DFT results

TiPrNaO4 (space group P4/nmm) was studied in r²SCAN, where its mean atomic volume equals 13.0 Å³ per atom.
Within r²SCAN, Tc2Dy2O7 (space group Fd-3m) is found to have a mean atomic volume of 12.1 Å³ per atom.
Within r²SCAN, beta-sodium aluminum dioxide is found to have a mean atomic volume of 12.3 Å³ per atom.
Ni21In2P6 (space group Fm-3m) was studied in r²SCAN, where its mean atomic volume equals 11.5 Å³ per atom.
Ga4BaO7 (space group P63/m) was studied in r²SCAN, where its mean atomic volume equals 12.8 Å³ per atom.
Measurements on Au2ZnF8 (P21/c) find a volume of 14.07 Å³/atom (diffraction). Au2ZnF8 (space group P21/c) was studied in r²SCAN, where its mean atomic volume equals 14.0 Å³ per atom.
Ti6CN2 (space group P42/mnm) was studied in r²SCAN, where its mean atomic volume equals 12.5 Å³ per atom.
As measured, ZnK2Si2O6 (C2221) has a volume of 14.29 Å³/atom (293 K, diffraction). ZnK2Si2O6 (space group C2221) was studied in r²SCAN, where its mean atomic volume equals 14.2 Å³ per atom.
Within r²SCAN, Mg2TaN3 (space group C2/c) is found to have a mean atomic volume of 12.2 Å³ per atom.
Within r²SCAN, Mo3BaSe3 (space group P63/m) is found to have a mean atomic volume of 22.7 Å³ per atom.
LaAl(BO3)2 (space group R-3) was studied in r²SCAN, where its mean atomic volume equals 10.5 Å³ per atom.
Within r2SCAN+U, FeLaGe2O7 (space group P21/c) is found to have a mean atomic volume of 13.0 Å³ per atom.
In experiments on Ba2(NO3)(OH)3 (P-62m), the volume is 13.09 Å³/atom (150 K, diffraction). Ba2(NO3)(OH)3 (space group P-62m) was studied in r²SCAN, where its mean atomic volume equals 13.2 Å³ per atom.
Within r²SCAN, Ti3GeO8 (space group C222) is found to have a mean atomic volume of 11.2 Å³ per atom.
When Li3AlN2 (Ia-3) is measured, the volume is 8.87 Å³/atom (diffraction). lithium aluminum nitride (Li3AlN2) (space group Ia-3) was studied in r²SCAN, where its mean atomic volume equals 8.7 Å³ per atom.
Within r²SCAN, Ir6Ca4O19 (space group I23) is found to have a mean atomic volume of 12.9 Å³ per atom.
SnCr4S8 (space group F-43m) was studied in r²SCAN, where its mean atomic volume equals 19.7 Å³ per atom.
Within r2SCAN+U, VFeF6 (space group R-3) is found to have a mean atomic volume of 12.5 Å³ per atom.
PdCa6O8 (space group Fm-3m) was studied in r²SCAN, where its mean atomic volume equals 14.0 Å³ per atom.
GaNiZnO4 (space group C2/c) was studied in r2SCAN+U, where its mean atomic volume equals 10.1 Å³ per atom.
Within r²SCAN, Sm2BaO4 (space group Pnma) is found to have a mean atomic volume of 16.6 Å³ per atom.
Within r2SCAN+U, WVCa2O6 (space group P21/c) is found to have a mean atomic volume of 11.7 Å³ per atom.
Within r²SCAN, AlNaP2S6 (space group Fdd2) is found to have a mean atomic volume of 23.6 Å³ per atom.
Experiment gives MnLa4OS6 (P63mc) a volume of 22.12 Å³/atom (diffraction). MnLa4OS6 (space group P63mc) was studied in r²SCAN, where its mean atomic volume equals 22.4 Å³ per atom.